We ran EAM (force field) on AgPtCuAl in P4/mmm, no. 123 (1/1 SL) and found that its bulk modulus is 135 GPa. When Rb2SnCdI6 in P4/m, no. 83 is calculated with PBE, the volume is 44.6 Å³/atom. When MgZnPI in Pm (1 + 1 superlattice) is calculated with SevenNet-l3i5 (machine-learned potential), the formation energy is -0.56 eV/atom. When a 2D slab of SnBiSbTe4 (bilayer, 0° twist, Te atop Sb) is calculated with PW91, the ionization energy is 4.91 eV. We ran SevenNet-l3i5 (machine-learned potential) on CoIr in R-3m (1 + 1 superlattice) (remark: not the ground state) and found that its volume is 12.7 Å³/atom. We ran LDA (VWN) on a 2D slab of HfSTe and found that its density of states within about 0.2 eV of the Fermi level is 0.246 states/eV per atom. When a 2D slab of BiSbTe3 (bilayer, parallel stacking, Te over Te) is calculated with LDA, the ionization energy is 5.16 eV. We ran GLLB-SC on Sn2Ge2SSeTe2 in Pm (4 + 4 superlattice) and found that its calculated band gap is 0.50 eV. When A15 Mo3Ir is calculated with PBE, the density is 12.82 g/cm³, the mean distance to the nearest neighbour is 2.569 Å, the lattice constant a is 4.991 Å and the mean distance from Ir to its 12 nearest neighbours is 2.790 Å. In the lab, it shows a = 4.97 Å (experimental value quoted from ICSD 600761). When V in Im-3m is calculated with PBE, the lattice constant a is 2.998 Å, the density is 6.277 g/cm³, the mean distance to the nearest neighbour is 2.597 Å and the mean distance from V to its 8 nearest neighbours is 2.597 Å. In the lab, V (Im-3m) shows a = 3.028 Å (bcc) and a density of 5.96 g/cm³ (bcc, 298 K). We ran LDA on a 2D slab of BiSbSe2Te (bilayer, 0° twist, Se atop Te) and found that its electron affinity is 5.09 eV. We ran PBE+D3(BJ) on a 2D slab of PtSe2 (bilayer, parallel stacking, Se over Se) and found that its ionization energy is 5.30 eV. When PdPtAu2 in P-6m2, no. 187 (1/1 SL) is calculated with PET-OMat-S (machine-learned potential), the elastic constant C44 is 23.43 GPa. We ran r2SCAN on Mg3Zn3SSe5 in Cm (1 + 1 superlattice) and found that its mean distance from Zn to its 4 nearest neighbours is 2.463 Å and its mean distance from Mg to its 4 nearest neighbours is 2.525 Å. We ran r2SCAN on YScAlInN4 in Cm (1 + 1 superlattice) and found that its mean electron effective mass is 0.46 m_e. When Ta2CuAgS4 in P3m1, no. 156 (1/1 SL) is calculated with MACE-MPA-0 (machine-learned potential), the formation energy is -0.75 eV/atom.